Simulation summary

ilmenite-type MgTiO3 by MACE-MPA-0 (machine-learned potential) -> volume 10.6 A^3/atom [expt.: volume 10.26 Å³/atom (diffraction)]
CdZn5S4Se2 (P3m1), applied [0001]–[11-20] shear of +6.75% by DFT (r2SCAN) -> lowest optical phonon frequency at Γ (imaginary shown as negative) 29.93 cm-1, relative permittivity εr (electronic contribution, averaged over directions) 5.798, n∞ (orientational average) 2.408
MgHgIrCu3 (R3m) by DFT (PBEsol) -> volume 14.6 A^3/atom
Zn4S3O (P63mc) by DFT (PBEsol) -> highest Gamma-point phonon wavenumber of the calculated cell 449.8 cm-1, alloy formation enthalpy from the P63mc parent compounds ZnO and ZnS 44.94 meV atom⁻¹